- Ru$_{3}$Co (#187): LDA net magnetic moment 0.24 μB per atom
- C15 ZrMn2 (Fd-3m), spins ferromagnetic: LDA net magnetic moment 0.44 μB per atom
- Ag1 F6 Mn1 Rb2 (Fm-3m): r2SCAN net magnetic moment 0.40 μB per atom
- LiFeSnO$_{4}$ (#5), on the lattice of LiFeTiO4: PBE net magnetic moment 0.00 μB per atom
- Fe3CoNi (Fmm2): PBEsol net magnetic moment 1.97 μB per atom
- antiperovskite Co$_{3}$InN: PBE net magnetic moment 0.58 μB per atom
- MgCr2O4 (I41/amd), +2% biaxial strain in the (001) plane: PBEsol net magnetic moment 0.00 μB per atom
- Fe$_{3}$NiN (#221), -1.5% uniaxial strain along [110]: BLYP net magnetic moment 1.54 μB per atom [lab value: unstrained Fe3NiN (Pm-3m): saturation moment per atom = 1.43 μB (powder)]
- VO$_{2}$ (#88), on the lattice of NbO2: PBE net magnetic moment 0.33 μB per atom
- VTaO$_{4}$ (#30): r2SCAN net magnetic moment 0.33 μB per atom
- SrYNiO4 (Pnma): r2SCAN net magnetic moment 0.14 μB per atom
- CoCu$_{2}$ (#139), +2% biaxial strain in the (110) plane, other dimensions held: r2SCAN net magnetic moment 0.59 μB per atom
- Tl2CrV3O8 (C2/m): PBE+U net magnetic moment 0.63 μB per atom
- MnZr$_{2}$Al (#225): PW91 net magnetic moment 0.00 μB per atom
- Sn2Fe2Ho (No. 139), at the lattice parameters of HoRu2Sn2: PBEsol net magnetic moment 1.60 μB per atom
- LiMnO$_{2}$ (#2), -1.5% biaxial strain in the (001) plane: PBE net magnetic moment 0.00 μB per atom
- Ba$_{3}$ZnV$_{2}$O$_{9}$ (#164): PBE+U net magnetic moment 0.00 μB per atom
- EuNiGe (#14): PBE+U net magnetic moment 2.34 μB per atom
- Cd$_{4}$Mn$_{2}$S$_{3}$Se$_{3}$ (#156), on the lattice of Cd4Zn2S3Se3: PBEsol net magnetic moment 0.83 μB per atom
- Hf$_{2}$VWMn$_{4}$ (#166): AM05 net magnetic moment 0.00 μB per atom
- Co$_{2}$CO (#187), on the lattice of Cr2CO: MS2 net magnetic moment 0.59 μB per atom
- Fe2Co3Ni3 (P4mm): PBEsol net magnetic moment 1.49 μB per atom
- TiTa8AlC6 (P-6m2), -1.2% biaxial strain in the (0001) plane: PBEsol net magnetic moment 0.03 μB per atom
- FeIr$_{2}$Sn$_{3}$ (#65): LDA net magnetic moment 0.26 μB per atom
- β-FeB, +1.6% biaxial strain in the (001) plane: PBEsol net magnetic moment 0.57 μB per atom [lab value: unstrained FeB (Pnma): saturation moment per atom = 0.56 μB (extrapolated to 0 K)]
- BaCrSi2O7 (Cmcm): r2SCAN net magnetic moment 0.18 μB per atom
- MnMoGe$_{2}$ (#4): PBE net magnetic moment 0.63 μB per atom
- VNbO$_{4}$ (#65): PBE net magnetic moment 0.30 μB per atom
- HoPtBi (#131): PBEsol net magnetic moment 1.20 μB per atom
- MnFeTi$_{4}$O$_{8}$ (#216), +2% biaxial strain in the (001) plane: PBEsol net magnetic moment 0.47 μB per atom
- WVSe$_{4}$ (#14), spins ferromagnetic: PBE net magnetic moment 0.28 μB per atom
- CoBr2, sheet: HSE06 net magnetic moment 1.00 μB per atom